Calculated properties

MgGa2SnN4 in I-42m, no. 121 by PET-OMat-S (machine-learned potential) => Hill shear modulus 80.18 GPa, Young's modulus E in the Hill approximation 202.0 GPa, elastic stiffness constant C11 200.8 GPa, elastic stiffness constant C12 106.8 GPa, elastic stiffness constant C13 108.2 GPa, elastic stiffness constant C33 211.6 GPa
In4P3As in P-43m, no. 215 by PET-OMat-S+D3(BJ) (machine-learned potential) => Tr(κL)/3 at room temperature 37.84 W m-1 K-1, Tr(κL)/3 at room temperature with zero isotopic mass variance 38.01 W m-1 K-1
Ti3ZnGa3Ge2 in P-62m, no. 189, lattice parameters set to Sc3ZnGa3Ge2 values by PBEsol+DMFT => largest paramagnetic-state d-shell local moment at long times 0.304 μB, max. instantaneous d moment 1.712 μB, mass enhancement factor 1.302
Ca2La4CoNi3 in Cm, no. 8, +2% (001) biaxial strain, out-of-plane dimension fixed by DFT (r2SCAN) => nearest-neighbor distance averaged over all atoms 2.883 Å, distance from calcium to the closest atom in its first coordination shell 3.412 Å, longest Ca–X distance (X = first-shell neighbor) 3.517 Å
In3GaTeSe3 in Pm, no. 6 by DFT (r2SCAN) => calculated band gap 1.20 eV
LuCuNO in P4/mmm by DFT (LDA) (remark: doubtful: it includes the strain energy of another functional's geometry) => formation enthalpy -1.52 eV/atom
Ca4Zn4S5Se3 in P3m1, no. 156 by DFT (LDA) => conduction-band effective mass 0.22 m_0
SnGe3C2 in Cm, no. 8 by DFT (LDA) => electronic density of states near the Fermi level (within about 0.2 eV) 0.257 states/eV per atom
α-germanium monoselenide in Pnma, no. 62, -1% (001) biaxial strain by DD-r²SCANH => calculated band gap 1.41 eV; vs measured: unstrained GeSe (Pnma): band gap 1.2 eV (optical)
Sc6AlN7 in Immm, no. 71, +0.8% (001) biaxial strain by hybrid DFT (HSE06) => a-axis length 3.152 Å, unit-cell edge length b 4.496 Å, unit-cell parameter c 21.82 Å, mass density 4.241 g cm⁻³, nearest-neighbor distance averaged over all atoms 2.198 Å, distance from nitrogen to the closest atom in its first coordination shell 2.131 Å
yttrium sesquisulfide (Y2S3) in P-3m1, no. 164 by r²SCAN+D3(BJ) => ω_max(Γ) of the simulation cell 313.1 cm^-1
In5N2As3 in Imm2, no. 44 by PET-MAD-S 1.6 (machine-learned potential) => formation enthalpy -0.15 eV/atom
Zn4S3Te in R3m by DFT (PBEsol) => lowest optical-branch frequency at the BZ center (negative for an imaginary mode) 39.25 cm^-1
GeSe2O6 in P21/c, -1% biaxial strain in the (100) plane by DFT (r2SCAN) (remark: without LO-TO splitting) => top zone-centre optical mode 854 cm^-1
Sr2Sb2O2S3 in C2/m, no. 12, +2.4% (001) biaxial strain, out-of-plane dimension fixed by DFT (r2SCAN) => nearest-neighbor distance averaged over all atoms 2.343 Å, distance from sulfur to the closest atom in its first coordination shell 2.733 Å, longest S–X distance (X = first-shell neighbor) 3.389 Å
GST124 (GeSb2Te4) in R3m, no. 160 by rVV10 => atomic volume 33.3 Å³/atom